Cd3Se2Te [P3m1], +2.25% uniaxial strain parallel to [0001] | PET-MAD-S 1.6 (machine-learned potential) | volume: 31.2 Å3/atom
intermetallic Fe2Co3Ni3 [Pmc2_1] | EAM (force field) | volume: 11.2 Å3/atom
tin molybdenum sulfide SnMoS4 [P3m1], at p = 4 GPa | rev-vdW-DF2 | volume: 18.8 Å3/atom
titanium vanadium oxide Ti3VO8 [P-4m2], at p = 7.5 GPa | DFT-PBE | volume: 11.0 Å3/atom
V2AlO4 [I41/amd], -1% biaxial strain in the (001) plane | SevenNet-l3i5 (machine-learned potential) | volume: 10.5 Å3/atom [observed: unstrained V2AlO4 (Fd-3m): volume 9.82 Å³/atom (diffraction)]
Mn3Ru3Sn2 [P4mm] | DFT-PBEsol | volume: 14.4 Å3/atom
nickel chromium oxide NiCrO4 [Cmcm], (001)-plane biaxial strain: +1.6% | DFT-PBE (remark: doubtful) | volume: 12.0 Å3/atom [observed: unstrained NiCrO4 (Cmcm): volume 11.57 Å³/atom (diffraction)]
Ga2SeS [P3m1], -1% uniaxial strain along [1-100] | PBE+D3(BJ) | volume: 23.0 Å3/atom